First-principles data

RbNaTa2O6 [Pmm2]; r²SCAN; ε_∞ (r2SCAN) 4.75
cotunnite-type ThO2; r²SCAN; ε_∞ (r2SCAN) 5.00 [experiment: ThO2 (Fm-3m): electronic permittivity 4.7 (295 K, infrared ellipsometry)]
CaF [P4/nmm]; vdW-DF3-opt2; mean atomic volume 21.2 Å³ per atom
Ca2CdAs2 [Cmc21]; r2SCAN+rVV10; mean atomic volume 25.0 Å³ per atom [experiment: volume 25.44 Å³/atom (296 K, diffraction)]
BaAgIn2Bi [I4mm]; linear response in PBEsol; λ_ep 0.59
PbPd2Mg9 [P4/mmm]; r²SCAN; magnetization M 0.00 μB per atom
GaZr3 [I-4]; GGA-PBE; transport spin polarization (negative if minority spins dominate) 0.0 %
Be2K2TeS4 [Cccm]; r2SCAN+rVV10; ρ_calc 2.81 g cm⁻³; energy relative to competing phases 85 meV atom⁻¹; E_coh per atom 3.73 eV per atom
BaK4P2Se [I4/mcm], gap: HSE06; the Bethe-Salpeter equation (on r2SCAN's bands); BSE-calculated electron–hole binding energy of the lowest-lying spin-singlet exciton 0.323 eV; E(S_1) − E(T_1) 280.6 meV
PbSeO3 [R3m]; r2SCAN+rVV10; mean atomic volume 16.4 Å³ per atom [experiment: PbSeO3 (P21/m): volume 16.00 Å³/atom (diffraction)]
PbAs2Te4 [R-3m]; r2SCAN+rVV10; magnetization M 0.00 μB per atom
La2O3 [Cmc21]; r²SCAN (remark: without LO-TO splitting); highest phonon wavenumber at q = 0 (without LO–TO splitting) 518 cm-1 [experiment: La2O3 (P-3m1): highest zone-centre phonon 408 cm⁻¹ (single crystal, Raman spectroscopy)]